First-principles data

Sr2H2ClBr (P4mm), -1.6% uniaxial strain along [100]; HSE06@PBE; computed E_g 5.07 eV
AlCu (R-3m), under biaxial strain of +1% in the (10-10) plane, other dimensions fixed; PBE; computed E_g 0.00 eV [measured: unstrained AlCu (C2/m): band gap = 0 eV (metallic, no gap)]
high quartz (silica), +2% (0001) biaxial strain; BKS (force field); volume per atom 14.0 Å³/atom [measured: unstrained SiO2 (P6222): volume = 13.23 Å³/atom (diffraction)]
Sn4S3Se4Te (P3m1); rev-vdW-DF2; volume per atom 24.8 Å³/atom
Al3B5As8 (Cm); PET-MAD-S 1.6 (machine-learned potential); compression modulus 89 GPa
LaNi2Ge2 (I4/mmm); PBEsol (remark: without LO-TO splitting); top zone-centre optical mode 244 cm^-1
SrTiO3 (P4mm), at 15 GPa; PBEsol; minimum optical phonon frequency ω_min at the Γ point (imaginary modes negative) 131.0 cm^-1; average high-frequency dielectric constant 6.279; zero-frequency electronic refractive index (directional average) 2.506; optical birefringence (extraordinary minus ordinary) 0.000 [measured: SrTiO3 (Pm-3m) at ambient pressure: electronic permittivity = 6.1 (refractive index squared), refractive index = 2.409 (single crystal, at 589 nm); SrTiO3 (phase not stated) at ambient pressure: size of the birefringence = 0.0024 (single crystal, fully 18O-substituted, approximate low-temperature maximum, under 1.40 kV/cm along [110], rotating analyzer)]
KSn2PCl6 (P4/mmm); PET-OMAD-S (machine-learned potential); enthalpy of formation -0.58 eV atom⁻¹